Computed values

We ran PBEsol on As4CaLi2Zr in P4mm (biaxially strained by +1.5% in the (110) plane) and found that its volume per atom is 19.0 Å³ per atom. When CuPRu in F-43m is calculated with PBEsol, the volume per atom is 13.3 Å³ per atom. We ran PET-OMat-S (machine-learned potential) on Cr5Ta4Ti in P4/mmm and found that its volume per atom is 14.8 Å³ per atom. We ran r2SCAN on Ba2Ge4NiPtRu2 in P-4m2 (biaxially strained by +0.75% in the (001) plane) and found that its volume per atom is 21.4 Å³ per atom. We ran PBEsol on Ni2W in Cmcm (biaxially strained by -1% in the (001) plane) and found that its volume per atom is 11.9 Å³ per atom. We ran MACE-MPA-0 (machine-learned potential) on α-boric oxide in P3_121 and found that its volume per atom is 10.2 Å³ per atom. Experiment gives it a volume of 9.05 Å³/atom (diffraction). When CuRu2Ti3 in I4/mmm (ordered, space group I4/mmm, 67% unlike pairs) is calculated with r2SCAN, the volume per atom is 14.4 Å³ per atom. We ran vdW-DF on IrRu in P-3m1 (biaxially strained by -3% in the (0001) plane) and found that its volume per atom is 14.1 Å³ per atom.